First-principles data

* GaAsO4 [C2221]: HSE06 with independent particles Abbe value based on the HSE06 electronic structure 52.1, electronic dielectric constant ε∞ (HSE06, IPA) 2.63
* La3SiSb [Cmmm]: r2SCAN+rVV10 compression modulus 57 GPa
* PdMnDy2O6 [P21/c], temperature: 300: Boltzmann equation in PET-OMat, on a structure that the potential relaxed and DFT didn't (remark: without scattering by spins) average phonon thermal conductivity at 300 K from Boltzmann transport with an ML potential 2.28 W m-1 K-1, largest eigenvalue of the κl tensor at 300 K (MLIP + BTE) 2.57 W m-1 K-1, Boltzmann-transport lattice thermal conductivity κl along the poorest-conducting direction at 300 K from a machine-learned force field 1.90 W m-1 K-1, ratio of maximum to minimum directional lattice thermal conductivity at 300 K from the Boltzmann transport equation with a machine learning interatomic potential 1.35, MLIP-BTE average κ_lat at 300 K with no isotope scattering 2.28 W m-1 K-1, lattice contribution to the a-axis thermal conductivity at 300 K (MLFF + BTE) 2.33 W m-1 K-1
* Ga2Fe6B [Fm-3m]: r2SCAN meta-GGA magnetization M 1.62 Bohr magnetons per atom
* V4Ga2O11 [P-1]: r2SCAN+U (remark: the magnetic order is undecided) magnetization M 0.24 Bohr magnetons per atom
* Sr3AsP2 [P-62m], temperature: 600, bands: hse06, carriers: holes, doping: 19: strained cells' stresses (r2SCAN) longitudinal (P-wave) modulus fed into AMSET 82 GPa
* AlThSbO6 [P312]: HSE06 hybrid DFT magnetization M 0.00 Bohr magnetons per atom
* Fe2NiB [Pnma]: r2SCAN meta-GGA heat of formation -0.15 eV per atom
* PtO [P42/mmc], start: HSE06: G₀W₀@HSE06 with spin-orbit coupling class margin from G₀W₀ quasiparticle energies 1.24 eV, signed inversion gap at the G0W0 level (negative when bands are inverted) 1.24 eV
* Ni7SbAs2 [I4/mmm]: r2SCAN+rVV10 compression modulus 182 GPa
* Ca2BN [Pnma]: r2SCAN meta-GGA heat of formation -0.66 eV per atom
* Ca2Sb2O7 [Imma]: r2SCAN meta-GGA average volume per atom 12.7 Å³/atom; vs experimental value: Ca2Sb2O7 (Fd-3m): volume 12.27 Å³/atom (diffraction)
* GeSi2Te6 [C2/c]: r2SCAN's bands fitted to HSE06's (with spin-orbit coupling) Eg of the adopted band structure in HSE06 with spin-orbit interaction 0.80 eV
* zinc blende AlN: HSE06 hybrid DFT heat of formation -1.49 eV per atom; vs experimental value: AlN (hexagonal, P63mc): formation enthalpy -318 kJ/mol, or -1.65 eV/atom (298.15 K)
* ScCuBaTe3 [Cmcm]: r2SCAN+rVV10 maximum directional lattice thermal conductivity at 300 K from the Boltzmann transport equation with r2SCAN 2.91 W m-1 K-1
* Y4CaSi3O13 [P63]: Boltzmann equation in r2SCAN relative coherence contribution to the lattice thermal conductivity at 300 K (BTE, r2SCAN) 46.81 %, κL anisotropy (max/min) at 300 K from the r²SCAN phonon BTE 1.23, lowest principal lattice thermal conductivity at 300 K from the phonon Boltzmann equation with r2SCAN force constants 1.44 W m-1 K-1, average phonon broadening relative to mode frequency at 300 K from the BTE with the r2SCAN functional 3.75 %, average κL (r2SCAN, 300 K) 1.55 W m-1 K-1
* Ni5ErH6 [P3m1]: r2SCAN meta-GGA (remark: 4f moments left out; the magnetic order is undecided) site magnetic moment (max.) 0.22 Bohr magnetons, magnetic polarization J 0.09 T, magnitude of the spin polarisation P at the Fermi energy 2 %, ferromagnetic stabilization energy relative to the lowest competing magnetic order 1 meV per magnetic atom
* AlAu2BS4 [I-4]: the Bethe-Salpeter equation for an X-ray absorption spectrum (on r2SCAN's bands) BSE-calculated cross-section σ at the first peak of the sulfur K-edge NEXAFS spectrum 0.29 Mb
* ε-CoSi (110) surface, non-spin-polarized: r2SCAN meta-GGA work function φ 5.06 eV; vs experimental value: CoSi (P213): work function 4.87 eV (polycrystal)
* SnBiLiTe3 (011) surface [Imm2]: r2SCAN+rVV10 E_surf 0.40 J m⁻²
* beta-Ge3N4: DFT (PBEsol) heat of formation -0.16 eV per atom; vs experimental value: Ge3N4 (phase not stated): formation enthalpy -65.3 kJ/mol (298 K)
* ZnAg2SiS4 [I-42m]: r2SCAN meta-GGA magnetization M 0.00 Bohr magnetons per atom
* ZrMgLi2O4 [I-4m2]: HSE06 hybrid DFT computed Eg^dir 4.99 eV, crystallographic density Dx 4.06 g/cc, energy relative to competing phases 22 meV/atom
* CoO2 [C2/m]: r2SCAN+U (remark: without scattering by spins) a-axis lattice thermal conductivity κ_lat at 300 K (r2SCAN+U, phonon BTE) 26.85 W m-1 K-1, b-axis κL at 300 K from the phonon BTE with r2SCAN+U 117.12 W m-1 K-1, lattice thermal conductivity along the c axis at 300 K (BTE, r2SCAN+U) 27.28 W m-1 K-1, phonon thermal conductivity κph in the direction where it is highest, from the Boltzmann equation with r2SCAN+U at 300 K 117.12 W m-1 K-1, r2SCAN+U BTE mean phonon thermal conductivity at 300 K neglecting phonon-isotope scattering 58.53 W m-1 K-1